Calculated properties

* ZnSe (space group P4_2/mnm): PET-MAD-S 1.6 (machine-learned potential) formation energy from the elements -0.81 eV/atom [experiment: ZnSe (F-43m): formation enthalpy -160 kJ/mol (298 K, thermochemical tables)]